## Li<sub>6</sub>Hf<sub>2</sub>O<sub>7</sub> in C2/c, No. 15, -2.4% uniaxial strain along [100]
SevenNet-0+D3(BJ) (machine-learned potential) results
volume: 10.0 Å³ per atom

## V<sub>6</sub>Co<sub>6</sub>B in Fd-3m, No. 227
DFT-PBE results
volume: 11.5 Å³ per atom

## LiAgB2Si2 in P-3m1
DFT-PBEsol results
volume: 13.1 Å³ per atom

## Rb2Sn2H5Br in P4/mmm, at 1 GPa
DFT-PBE results
volume: 21.3 Å³ per atom

## Li<sub>2</sub>BiVO<sub>6</sub> in R3, No. 146
DFT-PBEsol results
volume: 10.4 Å³ per atom

## Ni<sub>2</sub>GeSi in P2<sub>1</sub>, No. 4, -2.4% biaxial strain in the (001) plane
MACE-MPA-0 (machine-learned potential) results
volume: 12.0 Å³ per atom

## MnCrGa<sub>2</sub> in Fm-3m, No. 225
DFT (LDA) results
volume: 12.3 Å³ per atom

## PbAl<sub>2</sub>HfO<sub>6</sub> in Imm2, No. 44, -1% biaxial strain in the (010) plane
MACE-MPA-0 (machine-learned potential) results
volume: 10.9 Å³ per atom

## GdFe<sub>5</sub> in P6/mmm, No. 191
DFT-PBEsol results
volume: 13.5 Å³ per atom
lab value: volume = 14.36 Å³/atom (diffraction)

## BiNbO4 in Cmmm
PET-OMAD-S (machine-learned potential) results
volume: 14.1 Å³ per atom
lab value: BiNbO4 (P-1): volume = 13.55 Å³/atom (diffraction)

## RhCuCd<sub>4</sub> in I422, No. 97
DFT-PBEsol results
volume: 18.2 Å³ per atom

## Fe5Si3 in P63/mcm, -2% biaxial strain in the (0001) plane
CHGNet 0.3.0 (machine-learned potential) results
volume: 10.9 Å³ per atom
lab value: unstrained Fe5Si3 (P63/mcm): volume = 11.58 Å³/atom (diffraction)

## TiMoN<sub>2</sub> in P3m1, No. 156
DFT-PBEsol results
volume: 11.7 Å³ per atom

## Cd<sub>3</sub>B<sub>2</sub>Si<sub>3</sub>C<sub>2</sub> in P-6m2, No. 187
AM05 results
volume: 14.2 Å³ per atom

## ZrTiSi<sub>4</sub> in Pmmn, No. 59, +1% biaxial strain in the (010) plane
DFT (LDA) results
volume: 15.1 Å³ per atom

## Ag3Au3Sn2 in R3m
PET-OMat-S (machine-learned potential) results
volume: 19.8 Å³ per atom

## TaMoN<sub>2</sub> in P-3m1, No. 164
MACE-MPA-0 (machine-learned potential) results
volume: 10.5 Å³ per atom

## Ge<sub>2</sub>BiSb<sub>3</sub>Te<sub>8</sub> in R3m, No. 160, -1% biaxial strain in the (0001) plane
PET-MAD-S 1.6 (machine-learned potential) results
volume: 30.1 Å³ per atom

## GaAlB2N4 in P1, P1 order with 54% unlike pairs
PW91 results
volume: 8.7 Å³ per atom

## manganese telluride in P6<sub>3</sub>/mmc, No. 194, +1% biaxial strain in the (0001) plane
AM05 results
volume: 21.7 Å³ per atom
lab value: unstrained MnTe (Fm-3m): volume = 26.73 Å³/atom (diffraction)

## α-Si3N4 in P31c
GFN1-xTB (tight binding) results
volume: 11.4 Å³ per atom
lab value: volume = 10.49 Å³/atom (diffraction)

## Cs<sub>2</sub>GeI<sub>6</sub> in Fm-3m, No. 225, -3.6% uniaxial strain along [110]
DFT-PBE results
volume: 45.3 Å³ per atom

## Al<sub>4</sub>PAs<sub>2</sub>Sb in Pm, No. 6
DFT (LDA) results
volume: 23.1 Å³ per atom

## NiCuAl<sub>2</sub> in P-6m2, No. 187
DFT-PBE results
volume: 13.2 Å³ per atom

## α-NaOH in Cmcm
PET-OMat-S (machine-learned potential) results
volume: 11.3 Å³ per atom
lab value: NaOH (P21/m): volume = 10.98 Å³/atom (diffraction)

## Mo<sub>4</sub>SSe<sub>7</sub> in Pm, No. 6, -1.2% uniaxial strain along [100]
rev-vdW-DF2 results
volume: 20.6 Å³ per atom

## WZ indium phosphide, -1.6% uniaxial strain along [1-100]
Vashishta (force field) results
volume: 25.7 Å³ per atom
lab value: unstrained InP (F-43m): volume = 25.41 Å³/atom (diffraction)

## La<sub>2</sub>RhZn in P4/mmm, No. 123
BLYP results
volume: 26.3 Å³ per atom

## baddeleyite-type titanium dioxide, at 6 GPa
DFT (r2SCAN) results
volume: 9.4 Å³ per atom
lab value: TiO2 (P21/c) at ambient pressure: volume = 8.68 Å³/atom (diffraction)

## KTaO3 in R3m
DFT-PBE results
volume: 13.1 Å³ per atom
lab value: KTaO3 (Pm-3m): volume = 12.69 Å³/atom (298 K, diffraction)

## Si<sub>5</sub>C<sub>3</sub>Ge<sub>2</sub> in I-4m2, No. 119, -3% biaxial strain in the (001) plane
DFT-PBEsol results
volume: 13.3 Å³ per atom

## LiNi3Cu3Sn in Amm2
DFT-PBEsol results
volume: 12.1 Å³ per atom